DFT results

crystal & method & volume [Å^3/atom] & experiment \\
\hline
L10 NbIr & PBEsol & 15.6 & volume 15.65 Å³/atom (diffraction) \\